Computed values

Crystal	Space group	System	expt.	Functional	Remark	Result
La2PdIn2	C2/m	(110) surface, 11.2 Å film	-	GGA-PBEsol	-	density of states within about 0.2 eV of the Fermi energy 0.870 states/eV per atom
NiPtSi2	Pmn21	-	-	PET-OMat-S (machine-learned potential)	-	mean atomic volume 13.8 Å3/atom
CuInS$_{2}$	Pnma	-	CuInS2 (I-42d): formation enthalpy -221.7 kJ/mol	SOGGA	doubtful: it includes the strain energy of another functional's geometry	enthalpy of formation -0.43 eV/atom
WMo$_{2}$S$_{5}$Te	P3m1	neutral S vacancy defect (VS) (site 1 of 5), 36-atom cell, from the pure elements	-	HSE	doubtful: it includes the strain energy of another functional's geometry	ΔE$_{f}$ 3.14 eV
LaY$_{3}$Hf$_{3}$ZrO$_{14}$	R$\bar{3}$m	-	-	SevenNet-0 (machine-learned potential)	-	bulk modulus B 165 GPa
Ru$_{3}$PtGa$_{4}$	R$\bar{3}$m	-	-	r²SCAN	-	density of states within about 0.4 eV of the Fermi energy 0.328 states/eV per atom
Mo$_{2}$Ir$_{3}$Co$_{3}$	Pm	-	-	r²SCAN	-	density of states within about 0.4 eV of the Fermi energy 0.580 states/eV per atom; degree of spin polarisation around E$_{F}$ 5.08 %; highest spin moment of any atom 1.437 μB
Mg5Pt6Al	Immm	Au substituting for Pt (13-fold site), 1 in 12	-	HSE	-	density of states within about 0.4 eV of the Fermi energy 0.173 states/eV per atom
Pt$_{2}$PdGe	Fmmm	Fe dopant on a Pt site (FePt) (13-fold site), 1 in 16	-	PET-OMat-S (machine-learned potential)	-	substitution energy 0.51 eV
Lu$_{5}$ScAl$_{2}$N	I4mm	-	-	GGA-PBEsol	-	bulk modulus B 76 GPa
CdHg$_{3}$S$_{2}$TeSe	Imm2	-	-	r²SCAN	-	mean atomic volume 29.1 Å3/atom
SrAuSbTe3	P21/m	(010) surface, 4.4 Å film	-	r²SCAN	-	surface energy per unit area 0.28 J m-2
YSc$_{3}$Al$_{4}$N$_{8}$	Cm	neutral Sc vacancy defect (VSc) (site 2 of 3), 64-atom cell, from the pure elements	-	r2SCAN+D3(BJ)-ATM	-	ΔE$_{f}$ 9.13 eV
Ti$_{2}$TaW$_{2}$Mo$_{4}$	C2/m	-	-	MACE-MPA-0 (machine-learned potential)	-	lowest optical phonon frequency at Γ (imaginary shown as negative) 125.0 cm⁻¹
Sn$_{2}$BO$_{3}$Br	P321	-	-	HSE	-	reciprocal of the direction-averaged inverse hole effective mass 0.977 m₀
(110)-oriented CaAu$_{3}$Sn$_{3}$ surface	P2$_{1}$/m	8.0 Å film	-	r²SCAN	-	calculated band gap 0.00 eV